According to DFT-PBE, Na3ClI2 (P-3m1, #164) (+3% (0001) biaxial strain, out-of-plane dimension fixed) has a mean distance to the nearest neighbour of 3.155 Å, a shortest distance from I to its first shell of neighbours of 3.266 Å and a longest distance from I to its first shell of neighbours of 3.268 Å.
At the rev-vdW-DF2 level, MnPS3 (C2/m, #12) (+2.25% uniaxial deformation along [010], cell otherwise fixed) shows a largest spin moment on one atom of 4.175 μB, an energy relative to the unstrained cell of 2.737 meV/atom and a uniaxial stress, positive in tension of 2.112 GPa. In the lab, unstrained MnPS3 (C2/m) shows an ordered moment of 4.43 μB (for Mn, by neutron diffraction).
According to r²SCAN+rVV10, YAlBN3 (Cmcm) (remark: doubtful: it includes the strain energy of another functional's geometry) has a formation energy of -1.06 eV/atom.
According to PET-MAD-S 1.6 (machine-learned potential), In2Ga3NAs4 (R3m) (remark: without LO-TO splitting) has a highest zone-center phonon of 583 cm-1.
According to DFT-PBE, HfSnO4 (P2/c, #13) (-3.6% (010) biaxial strain) has a longest distance from Hf to its first shell of neighbours of 2.097 Å and a strain normal to the (010) plane of 4.290 %.
According to PET-MAD-S 1.6 (machine-learned potential), NbW2Mo3 (Cmm2, #35) has a volume of 16.2 Å³/atom.
At the DFT-r2SCAN level, BaSi (Cmcm, #63) (remark: doubtful) shows a mean Fermi velocity of 2.962 10⁵ m/s.
According to DFT-PBE, ScLuTa2O8 (P2, #3) has a formation energy of -3.25 eV/atom.
According to SCAN, Ta6CN5 (P2/m, #10) has a density of states within about 0.4 eV of the Fermi level of 0.352 states/eV per atom.
At the WC level, In6GaSbAs6 (R3m) (at 0.5 GPa) shows a volume of 28.5 Å³/atom.
At the DFT-PBEsol level, half-Heusler TiCoSb (-2.4% strain applied along the [110] axis) shows an energy relative to the unstrained cell of 6.060 meV/atom and a uniaxial stress, positive in tension of -4.904 GPa.
At the CHGNet 0.3.0 (machine-learned potential) level, Li2TaNbO6 (R-3, #148) shows a volume of 11.1 Å³/atom.